Lu3Al5O12 (Ia-3d): theory against experiment

Density. Measurements give 6.739 g/cm³ (theoretical density) and 6.73 g/cm³ (garnet, single crystal). Calculations give 6.7 g/cm³ with HSE, 6.81 g/cm³ with r2SCAN0, 6.72 g/cm³ with r²SCAN and 6.71 g/cm³ with PBE0.

Band gap. Experiment gives 7.0 eV (garnet), 7.28 eV (optical gap, 8 K, host exciton peak) and 7.5 eV (optical gap, garnet, Ce3+-activated phosphor host). Calculations give 6.64 eV with HSE, 7.75 eV with r2SCAN0, 5.29 eV with r²SCAN and 7.39 eV with PBE0.

C11. In the lab it is 342 GPa. Calculations give 343 GPa with r²SCAN.